{"formula": "rhombohedral ScInN2", "sg": "No. 160", "xc": "PET-OMat-S+D3(BJ) (machine-learned potential)", "single-crystal elastic constant C44 [GPa]": 35.48, "νH": 0.344, "longitudinal sound speed in the polycrystalline material [km s⁻¹]": 6.123, "polycrystalline transverse sound velocity [km s⁻¹]": 2.983, "Debye temperature derived from elastic moduli [K]": 404.5}
{"formula": "rhombohedral AlBAs2", "sg": "No. 160", "case": "-2.25% biaxial strain in the (0001) plane", "xc": "DFT (PBEsol)", "single-crystal elastic constant C44 [GPa]": 46.10, "E(ε) − E(0) [meV atom⁻¹]": 11.74, "mean in-plane stress σ∥ (positive = tensile) [GPa]": -4.681, "νH": 0.264, "longitudinal sound speed in the polycrystalline material [km s⁻¹]": 6.302, "polycrystalline transverse sound velocity [km s⁻¹]": 3.567}
{"formula": "tetragonal NbAs", "sg": "No. 109", "xc": "PET-OMAD-S (machine-learned potential)", "single-crystal elastic constant C44 [GPa]": 76.71, "νH": 0.290, "longitudinal sound speed in the polycrystalline material [km s⁻¹]": 5.618, "polycrystalline transverse sound velocity [km s⁻¹]": 3.053, "Debye temperature derived from elastic moduli [K]": 392.8, "experimental value": "Debye temperature 450 K (Weyl semimetal phase, single crystal, calorimetric, thermal relaxation calorimetry)"}
{"formula": "Sr2NBr", "sg": "R-3m", "xc": "DFT (PBEsol)", "single-crystal elastic constant C44 [GPa]": 28.42, "νH": 0.251, "longitudinal sound speed in the polycrystalline material [km s⁻¹]": 4.399, "polycrystalline transverse sound velocity [km s⁻¹]": 2.536, "Debye temperature derived from elastic moduli [K]": 291.1}